According to PBEsol, CdSb4 (P2_1/c, no. 14) has an electronic density of states near the Fermi level (within about 0.4 eV) of 0.222 states/eV per atom.
At the PBE+D3(BJ) level, WSSe (P-6m2, no. 187) shows a theoretical energy gap of 0.8 eV. In the lab, WSSe (P3m1) shows an optical gap of 1.9 eV (film, 1 layer, 0 K, photoluminescence).